Simulation summary

Crystal; Space group; System; Theory; Theoretical smallest direct gap [eV]; experiment
BiSb5Se9; -; nanosheet, ΔL/L_0 = +2.4% along the in-plane direction orthogonal to a shortest lattice vector, other dimensions clamped; WC; 0.756; -
monoclinic GeSi3; Cm; biaxially strained by -1% in the (001) plane; AM05; 0.599; -
monoclinic AlGa2P3; Cc; uniaxially strained by +2.25% along [001], zero transverse strain; HSE06@PBE; 2.739; -
3C-SiC; F-43m; -; DFT-PBEsol; 4.459; smallest direct gap = 6.0 eV (cubic, 300 K)
monoclinic CuSb4AlTe8; C2/m; +2% strain applied along the [010] axis; PBE0; 0.211; -
BaZrO3; Pm-3m; on the lattice of BaTiO3; DFT-PBE; 3.496; unstrained BaZrO3 (cubic perovskite, Pm-3m): smallest direct gap = 4.89 eV (UV-visible transmittance)
In3Al3PSb5; P3m1; on the lattice of Ga3Al3PSb5; LAK; 0.266; -
rhombohedral Zn2SSe; R3m; +1.2% strain applied along the [0001] axis; PBE0@PBE; 3.242; -
cubic Mg2KRbF6; Fm-3m; -; MS2; 7.431; -
BaSrZr2O6; P4/mmm; -2.4% biaxial strain in the (110) plane, other dimensions held; DFT-PBEsol; 3.320; -
gallium selenide; -; nanosheet, keeping the GaTe lattice; DFT-HSE06; 1.288; -
SrHfO3; P4/mbm; -; HSE06@PBE; 5.723; SrHfO3 (Pnma): band gap = 6.1 eV (film, spectroscopic ellipsometry)
GeSi4C5; Cm; -; HSE06@PBE; 2.939; -
rock-salt PbSe; Fm-3m; -; HSE03; 0.549; smallest direct gap = 0.29 eV (rocksalt, 300 K)
monoclinic W2InCuO8; C2/c; [001], [010] shear strain component = +2.25%; DFT-PBEsol; 0.704; -
monoclinic AlGa3As4; Cm; -; DFT-PBE; 0.816; Ga0.75Al0.25As (alloy, F-43m): band gap = 1.81 eV (film, 300 K, direct, reflectivity)